Calculated properties

- Y2CuPO2 in P63/mmc, no. 194: r²SCAN bulk elastic modulus 130 GPa
- CoPt6 in P-3m1, no. 164: r²SCAN volumetric mass density 19.68 g cm⁻³, decomposition energy ΔE_d (compound minus competing phases) 55 meV per atom, cohesive energy 5.58 eV atom⁻¹, N(E_F) 1.35 per eV per atom
- Ti10O19 in P-1, no. 2: r²SCAN formation energy -3.30 eV atom⁻¹ [experimental value: Ti10O19 (phase not stated): formation enthalpy -8967.7 kJ/mol (298 K)]
- Tl6Cd2Br3Cl7 in Cm, no. 8: G₀W₀@r²SCAN (with r²SCAN's spin-orbit coupling added) minimum vertical band gap from one-shot GW with spin-orbit coupling 4.19 eV, smallest vertical gap minus band gap by single-shot GW including spin-orbit effects 0.03 eV
- CuAl2SbTe2 in I-4m2, no. 119: r²SCAN+rVV10 formation energy -0.33 eV atom⁻¹
- defect pyrochlore CsTaTeO6 in Imma, no. 74, neutral V(O) center: HSE06 vacancy-induced Δμ_tot 0.00 μ_B
- Mg2TiSnO6 in R3, no. 146: r²SCAN formation energy -2.75 eV atom⁻¹
- Li25Zr12CN23 in Cm, no. 8: r²SCAN formation energy -1.23 eV atom⁻¹
- LaSiC6 in P6/mmm, no. 191: r²SCAN+D4 weighted surface energy of the Wulff shape 0.54 J/m², percentage area of the main crystallographic form in the equilibrium habit 84 %, Wulff shape flatness 11.24, equilibrium crystal shape (ECS) elongation 1, Wulff shape sphericity Ψ 0.42
- Y2HfO5 in C2/c: HSE06 calculated bandgap 6.25 eV
- TaFeRuAl in P4/nmm, no. 129: HSE06 calculated minimum vertical gap between the valence and conduction bands 1.02 eV, calculated band gap with SOC 0.98 eV
- In2WN4 in R-3, no. 148, Cu(i) center: r²SCAN ΔV_rel(Cu_i) 14.2 Å3, ΔM_tot of the cell on adding one Cu atom 0.00 μ_B
- VNiB3 in Cmcm, no. 63, face: (0 1 0): PBEsol weighted surface energy of the Wulff shape 2.26 J/m², percentage area of the main crystallographic form in the equilibrium habit 66 %, Wulff shape flatness 1.15, equilibrium crystal shape (ECS) elongation 1.06, Wulff shape sphericity Ψ 0.89, formation energy at a particle size of 5 nm -0.457 eV atom⁻¹
- ordered Cd0.25Zn0.75O in Pmn21, no. 31: r²SCAN+rVV10 average volume per atom 12.7 Å^3/atom
- Sr2GaTaO6 (strontium gallium tantalate) in I4/m, no. 87, K(Sr) center: r²SCAN, against HSE06's band edges acceptor energy level E_A measured from the top of the valence band 0.64 eV, deepest defect energy level (above the VBM or below the CBM, whichever is closer) 0.64 eV
- NaAlSe2 in I-42d, no. 122: r²SCAN G-modulus 11 GPa, Young's modulus of elasticity 29 GPa
- ThSb3N in P21/m, no. 11: r²SCAN+rVV10 average volume per atom 26.8 Å^3/atom
- NaCa14Ru(O2)16 in Imm2: r²SCAN volumetric mass density 3.42 g cm⁻³, decomposition energy ΔE_d (compound minus competing phases) 169 meV per atom, cohesive energy 4.54 eV atom⁻¹
- GaVO4 (gallium vanadate) in R-3, no. 148: r²SCAN+rVV10 formation energy -2.26 eV atom⁻¹
- Rb5Al13O22 in R3: HSE06 calculated minimum vertical gap between the valence and conduction bands 4.71 eV
- MgHfN2 in I41/amd: r²SCANh magnetization M 0.00 μ_B/atom
- ScCoAl in Pnma, no. 62: PBEsol volumetric mass density 4.77 g cm⁻³, decomposition energy ΔE_d (compound minus competing phases) 27 meV per atom, N(E_F) 0.64 per eV per atom
- GdTi4C2O4 in Cmc21, no. 36: r²SCAN volumetric mass density 6.18 g cm⁻³, decomposition energy ΔE_d (compound minus competing phases) 63 meV per atom, cohesive energy 6.92 eV atom⁻¹, N(E_F) 0.32 per eV per atom
- SiSe2 (silicon diselenide) in I-42d, no. 122: r²SCAN+rVV10 average volume per atom 25.6 Å^3/atom [experimental value: SiSe2 (Ibam): volume 28.28 Å³/atom (diffraction)]